First-principles data

We ran DFT (PBEsol) on CoB (Pnma) and found that its DOS near EF (about ±0.2 eV) is 0.194 states/eV per atom, its modulus of rigidity (Hill average) is 163.2 GPa, its Hill Young's modulus EH is 420.4 GPa, its ν (Hill average) is 0.288, its polycrystalline longitudinal elastic wave velocity vl is 8.435 km/s and its transverse acoustic velocity vT in polycrystalline form is 4.603 km/s. When InB₂Sb₃ (Imm2, No. 44) is calculated with r2SCAN meta-GGA, the cell volume per atom is 22.8 Å^3/atom. We ran DFT (PBEsol) on Ca2Ni3P (R-3m) and found that its DOS near EF (about ±0.2 eV) is 0.542 states/eV per atom. We ran rev-vdW-DF2 on TiMoS2Te2 (P-6m2) and found that its cell volume per atom is 21.5 Å^3/atom. We ran PET-OMat-S (machine-learned potential) on Ti₃Ni₄Ge₄ (Immm, No. 71) and found that its modulus of rigidity (Hill average) is 68.27 GPa, its Hill Young's modulus EH is 178.3 GPa, its ν (Hill average) is 0.306, its polycrystalline longitudinal elastic wave velocity vl is 5.818 km/s, its transverse acoustic velocity vT in polycrystalline form is 3.078 km/s and its θD from the mean sound velocity is 424.9 K. We ran PET-MAD-S 1.6 (machine-learned potential) on Ba₄Zr₃TiO₁₂ (P4/mmm, No. 123) (at a pressure of 8 GPa) and found that its cell volume per atom is 13.7 Å^3/atom. When ScNbInC (P3̄m1, No. 164) is calculated with r2SCAN+SOC, the cell volume per atom is 17.0 Å^3/atom. When Sn₂Ge₃Se₅ (Immm, No. 71) (+3% equibiaxial strain in (001), other strain components zero) is calculated with vdW-DF2, the strain energy is 14.77 meV per atom and the average in-plane stress (tensile positive) is 2.691 GPa. We ran r2SCAN meta-GGA on Ti₂Se (P6₃/mmc, No. 194) and found that its calculated band gap is 0.00 eV. When InGa₃PAs₂Sb (P1, No. 1) is calculated with r2SCAN meta-GGA, the electron band mass is 0.05 m0. We ran r2SCAN meta-GGA on Au₂CoGeS₄ (Pmn2₁, No. 31) (magnetic moments reversed on every other (001) plane) and found that its largest local magnetic moment (spin contribution) is 2.348 μ_B and its relative energy (reference: run with ferromagnetic initial moments) is 12.51 meV per Co atom. We ran HSEsol on Sc₆As₄TeS (C2/m, No. 12) (+2% [001] uniaxial strain, lateral dimensions fixed) and found that its calculated band gap is 0.00 eV. When C6Cl4S6Fe2 (C2/m) (at 2 GPa) is calculated with r2SCAN+rVV10, the calculated Eg (direct) is 2.008 eV. When ZrPt2Se6 (C2/m) is calculated with TM (remark: doubtful: it includes the strain energy of another functional's geometry), the formation enthalpy is -0.67 eV/atom. When In2Al3As3Bi2 (Imm2) (on the lattice of In2Al3As3Sb2) is calculated with r2SCAN meta-GGA, the average nearest-neighbor distance is 2.568 Å and the average Bi-site bond length (4 nearest neighbors) is 2.742 Å. When MgSc₂HfO₆ (R3̄, No. 148) is calculated with DFT (PBEsol), the elastic constant C13 is 44.69 GPa, the elastic constant C33 is 143.8 GPa, the elastic constant C44 is 44.10 GPa, the ν (Hill average) is 0.254, the polycrystalline longitudinal elastic wave velocity vl is 6.434 km/s and the transverse acoustic velocity vT in polycrystalline form is 3.696 km/s. We ran r2SCAN meta-GGA on Ag₂Sn₂SiGeSe₈ (C2, No. 5) and found that its DOS near EF (about ±0.4 eV) is 0.362 states/eV per atom. When Pd5Hg (C2/m) is calculated with DFT (PBEsol), the DOS near EF (about ±0.2 eV) is 1.419 states/eV per atom. When MgRhCo2C (P4/mmm) is calculated with SevenNet-0 (machine-learned potential), the elastic constant C44 is 36.42 GPa, the ν (Hill average) is 0.340, the polycrystalline longitudinal elastic wave velocity vl is 5.833 km/s, the transverse acoustic velocity vT in polycrystalline form is 2.875 km/s and the θD from the mean sound velocity is 422.4 K. When Ba₂Li₂STeF₂ (P4mm, No. 99) is calculated with B3LYP, the calculated band gap is 4.07 eV. We ran B3PW91 on lutetium pyrosilicate (C2/m, No. 12) and found that its calculated Eg (direct) is 6.792 eV. In experiments on it, the optical gap is 7.15 eV (10 K, exciton peak in synchrotron VUV luminescence excitation). We ran HSE06 hybrid DFT on In3Al2P3Sb2 (Imm2) (on the lattice of In3Al2As3Sb2) and found that its optical absorption threshold at 10 per micron is 2.204 eV, its reflectance (589 nm) is 34.10 %, its refractive index n (λ = 589 nm) is 3.767, its extinction coefficient k at 589 nm is 0.372, its refractive index n (λ = 193 nm) is 1.229 and its extinction coefficient k at 193 nm is 2.361. When LiCrTe₂ (P3̄m1, No. 164) (collinear up-up-down state) is calculated with DFT-LDA, the magnetic moment is 0.25 μB/atom. We ran MACE-MPA-0 (machine-learned potential) on ScPtAgAl (F-43m) and found that its modulus of rigidity (Hill average) is 24.08 GPa, its Hill Young's modulus EH is 67.80 GPa, its elastic constant C11 is 136.0 GPa, its elastic constant C12 is 115.4 GPa, its elastic constant C44 is 41.96 GPa and its ν (Hill average) is 0.408.